1. hexagonal MgAu<sub>5</sub> [P-62m]: r2SCAN meta-GGA {0001} Wulff area fraction 18.1 %
2. tapiolite-(Mn) (MnTa<sub>2</sub>O<sub>6</sub>): r2SCAN+U+rVV10 volume per atom 11.7 A^3/atom [observed: MnTa2O6 (Pbcn): volume = 11.71 Å³/atom (diffraction)]
3. Rb2TiSi3O9 [P63/m]: r2SCAN meta-GGA volumetric mass density 3.60 g/cm³, decomposition energy ΔE<sub>d</sub> (compound minus competing phases) -36 meV per atom, cohesive energy per atom 6.02 eV/atom
4. monoclinic K<sub>2</sub>Cu<sub>2</sub>ThSe<sub>4</sub> [C2/m], v<sub>Cu</sub> (q = 0) center: r2SCAN meta-GGA net moment change per monovacancy (ΔM<sub>vac</sub>) 0.00 μB
5. L21 Co<sub>2</sub>TaGa: r2SCAN+rVV10 incompressibility 225 GPa
6. rhombohedral Li<sub>4</sub>Sc<sub>2</sub>O<sub>5</sub> [R3m]: HSE06 hybrid DFT theoretical lowest direct bandgap 5.08 eV
7. cubic Ca<sub>4</sub>As<sub>2</sub>S (110) [Fd-3m]: r2SCAN+rVV10 (remark: may be polar) surface energy σ 0.81 J/m²
8. tetragonal Co<sub>9</sub>Si<sub>4</sub> [I4/mcm]: r2SCAN meta-GGA (remark: the magnetic order is undecided) max. atomic moment 1.64 μB, saturation magnetisation μ_0M_s 0.65 T, magnitude of the spin polarisation of the Fermi-level density of states 28 %, energy of the lowest non-ferromagnetic order relative to the ferromagnetic state 2 meV per magnetic atom